Computed values

We ran PBE on Pb2W [#180] (+2% biaxial strain in (0001), no Poisson relaxation) and found that its near-Fermi-level density of states (DOS, window half-width ≈ 0.2 eV) is 0.636 states/eV per atom.

We ran rSCAN on a sheet of Sb2Se3 and found that its electron affinity (EA) is 4.47 eV.

We ran r2SCAN on NaO2STa [#123] ((110) plane strained biaxially by -1%) (remark: doubtful) and found that its directional harmonic mean hole mass ⟨1/mh*⟩⁻¹ is 0.530 m_0.

We ran PBEsol on SSeZn2 [#156] and found that its lowest optical phonon frequency at Γ (imaginary shown as negative) is 29.89 cm-1, its orientationally averaged electronic relative permittivity εr,∞ is 6.709 and its directionally averaged long-wavelength refractive index is 2.590.

When Ag3CuI4 [P-43m] (+0.8% biaxial strain in the (110) plane) is calculated with MACE-MPA-0 (machine-learned potential), the strain energy is 0.530 meV per atom and the mean in-plane normal stress in the tension-positive convention is 0.310 GPa.

When a sheet of Se4VW (isotropic in-plane strain of +2%) is calculated with PBEsol, the average distance from each atom to its closest neighbor is 2.495 Å, the distance between the outermost atomic planes is 3.216 Å, the min. Se–1NN distance is 2.478 Å and the distance from Se to its farthest first-shell neighbor is 2.531 Å.

We ran PET-OMat-S (machine-learned potential) on Co2Nb3NiSi3 [#156] and found that its atomic volume is 15.3 A^3/atom.

When Ba2O6PbZr [#123] (-3% strain applied along the [001] axis) is calculated with PBEsol, the a-axis length is 4.263 Å, the c-axis length is 8.170 Å, the ρ is 7.484 g/cc, the average distance from each atom to its closest neighbor is 2.251 Å, the min. O–1NN distance is 2.005 Å and the distance from O to its farthest first-shell neighbor is 2.131 Å.

When 2H-copper scandium oxide is calculated with r2SCAN (remark: without LO-TO splitting), the highest phonon wavenumber at q = 0 (without LO–TO splitting) is 746 cm-1.

When SnSiGe2 [R3m] (-1.6% uniaxial strain along [0001]) is calculated with GFN1-xTB (tight binding), the strain energy is 1.897 meV per atom and the axial stress under uniaxial loading (tensile positive) is -1.529 GPa.

When Al3AsGa2N4 [#44] is calculated with r2SCAN, the near-Fermi-level density of states (DOS, window half-width ≈ 0.2 eV) is 0.093 states/eV per atom.

We ran mBJ on PbCdS2 [P3m1] and found that its computed smallest direct gap is 2.704 eV.

When rutile tin dioxide [#136] ((001) plane strained biaxially by +3%) is calculated with MS2, the strain energy is 19.31 meV per atom and the mean in-plane normal stress in the tension-positive convention is 8.357 GPa.

We ran PBE on Cd2ZnN2 [I4/mmm] and found that its atomic volume is 15.1 A^3/atom.

When CN6SiW8 [#42] (uniaxially strained by -3% along [100], zero transverse strain) is calculated with PBEsol, the average distance from each atom to its closest neighbor is 2.172 Å, the min. C–1NN distance is 2.239 Å and the distance from C to its farthest first-shell neighbor is 2.358 Å.

We ran r2SCAN on a sheet of ZnGeCl6 and found that its electron affinity (EA) is 4.98 eV.

When CdHgCl2Br2 [P21/m] (-1.6% uniaxial strain along [010]) is calculated with PBE+D3(BJ), the strain energy is 0.792 meV per atom and the axial stress under uniaxial loading (tensile positive) is -0.532 GPa.

When Co3MgNi3Sn6 [#35] ((001) plane strained biaxially by -0.8%) is calculated with PBE, the net magnetization is 0.09 μB/atom.

When GeO8Sn3 [#12] is calculated with HSE03, the computed smallest direct gap is 2.097 eV.

We ran PBEsol on GeSn [#160] ((0001) plane strained biaxially by +0.5%) and found that its a-axis length is 4.338 Å, its c-axis length is 42.58 Å, its ρ is 5.495 g/cc, its average distance from each atom to its closest neighbor is 2.632 Å, its min. Sn–1NN distance is 2.633 Å and its distance from Sn to its farthest first-shell neighbor is 2.759 Å.

We ran LDA on Cr3KO8 [#12] and found that its net magnetization is 0.25 μB/atom.

When cubic barium titanate [#221] ((001) plane strained biaxially by -1.2%) is calculated with PBE, the atomic volume is 12.9 A^3/atom. When unstrained BaTiO3 (Pm-3m) is measured, the volume is 13.61 Å³/atom (diffraction).

We ran PBE on A15 AuNb3 and found that its atomic volume is 17.9 A^3/atom. Experimentally, AuNb3 (Pm-3n) has a volume of 17.73 Å³/atom (diffraction).

When Hg3P2 (mercury(II) phosphide) [#224] is calculated with PBEsol, the atomic volume is 24.3 A^3/atom.